formula; symmetry; case; method; remark; result; measured
polar orthorhombic ZrO₂; -; sheared by +1.2% between the [001] and [010] axes; DFT (r2SCAN); without LO-TO splitting; highest Γ-point phonon frequency 724 cm^-1; unstrained ZrO2 (monoclinic, P21/c): highest zone-centre phonon 753 cm⁻¹ (powder, Raman spectroscopy)
KZnSb; P-6m2; -; hybrid DFT (HSE06); -; "cell length a 4.537 Å; mass density 3.888 g/cc; average nearest-neighbor distance ⟨d_NN⟩ 3.003 Å"; -